Simulation summary

Task: estimate the r²SCAN+rVV10 result for FeTl₃ (P4₂/mnm).
Answer: theoretical energy gap 0.0 eV

Task: estimate the HLE17 result for orthorhombic perovskite YInO₃ (+3% biaxial strain in the (001) plane).
Answer: theoretical energy gap 3.4 eV
When unstrained YInO3 (P63cm) is measured, the band gap is 3.8 eV (powder, diffuse reflectance edge).

Q: What does B3LYP give for Ag₂CdGeS₄ (I-42m) (+1% uniaxial strain along [100])?
A: The theoretical energy gap is 1.9 eV.
In the lab, unstrained Ag2CdGeS4 (Pna21) shows a band gap of 2.32 eV (UV/vis/NIR diffuse reflectance).

Task: estimate the DFT-r2SCAN result for ordered Ge₀.₁Si₀.₉ (R3m).
Answer: theoretical energy gap 0.7 eV

Q: What does evGW0@PBEsol give for Hf2ZrSSe5 (Cm)?
A: The theoretical energy gap is 1.4 eV.

Task: estimate the HSEsol result for RaAlInTe₄ (I222) (+2.4% uniaxial strain along [100], other dimensions held).
Answer: theoretical energy gap 2.0 eV

Task: estimate the r²SCAN+D3(BJ) result for BaPtIn₃ (I4mm).
Answer: theoretical energy gap 0.0 eV

Task: estimate the MN15-L result for Ba2SH2 (P-3m1).
Answer: theoretical energy gap 1.8 eV

Q: What does DFT-HSE06 give for Ba₂ReH₇ (Cm)?
A: The theoretical energy gap is 2.5 eV.

Q: What does DFT-HSE06 give for CsYLuF₇ (Amm2) (on the lattice of CsLuScF7)?
A: The theoretical energy gap is 9.0 eV.

Q: What does DFT-HSE06 give for BeHgZn₂S₄ (I-42m)?
A: The theoretical energy gap is 2.8 eV.

Q: What does r²SCAN+D3(BJ)-ATM give for ordered In₀.₇₅Ga₀.₂₅Se (R3m) (-1.5% biaxial strain in the (0001) plane)?
A: The theoretical energy gap is 1.1 eV.

Task: estimate the rev-vdW-DF2 result for TaO (R-3m) (on the lattice of VO).
Answer: theoretical energy gap 0.0 eV

Q: What does DFT-PBEsol give for ZrSiC₂ (P3m1) (at 2.5 GPa)?
A: The theoretical energy gap is 0.8 eV.

Task: estimate the DFT-r2SCAN result for CaCd₂ZnTe₄ (R3m).
Answer: theoretical energy gap 1.4 eV

Task: estimate the BLYP result for ordered PbSe₀.₂₅Te₀.₇₅ (R-3m).
Answer: theoretical energy gap 0.8 eV

Task: estimate the DFT-HSE06 result for Ag₂ScInS₄ (I-4) (+3.6% shear strain between [001] and [100]).
Answer: theoretical energy gap 2.6 eV

Q: What does GW (G₀W₀@HSE06) give for AgIn₂AsS₂ (I-4m2) (at 2 GPa)?
A: The theoretical energy gap is 1.0 eV.

Q: What does DFT-HSE06 give for CuPtSb (F-43m)?
A: The theoretical energy gap is 0.0 eV.

Task: estimate the HSE03 result for HfZrS3Te (P3m1).
Answer: theoretical energy gap 0.0 eV

Q: What does vdW-DF-cx give for ordered Cs₀.₅Na₀.₅HI₂ (I422)?
A: The theoretical energy gap is 3.2 eV.

Task: estimate the evGW0@r²SCAN result for rutile-type ZrO₂.
Answer: theoretical energy gap 5.6 eV
Experimentally, ZrO2 (phase not stated) has a band gap of 5.8 eV.

Task: estimate the r²SCAN+D4 result for KAgO₂ (C2/c) (+0.5% biaxial strain in the (001) plane).
Answer: theoretical energy gap 1.6 eV

Q: What does DFT (LDA) give for TiMo₅ (P-3m1)?
A: The theoretical energy gap is 0.0 eV.

Q: What does r²SCAN-L give for CuSnBi (P6₃mc) (at 2 GPa)?
A: The theoretical energy gap is 0.0 eV.

Q: What does SCAN give for Ta₃Nb₂CN₄ (P-6m2)?
A: The theoretical energy gap is 0.0 eV.

Q: What does HISS+SOC give for Ti₃S₄Se₂ (P3m1) (on the lattice of Hf3S4Se2)?
A: The theoretical energy gap is 1.0 eV.

Task: estimate the DFT-HSE06 result for HfPt2B2 (I4/mmm).
Answer: theoretical energy gap 0.0 eV

Task: estimate the DFT-HSE06 result for Zn2InAl2 (I4/mmm).
Answer: theoretical energy gap 0.0 eV

Q: What does OFR2 give for V₃Re (Cmmm)?
A: The theoretical energy gap is 0.0 eV.
Experiment gives V3Re (A15, Pm-3n) a band gap of 0 eV (a metal, no gap).

Task: estimate the DFT-HSE06 result for Sc₂Sn₂O₇ (C2/m).
Answer: theoretical energy gap 4.7 eV

Task: estimate the DFT-HSE06 result for SrSbBiO₆ (P312) (+1.5% uniaxial strain along [11-20]).
Answer: theoretical energy gap 3.2 eV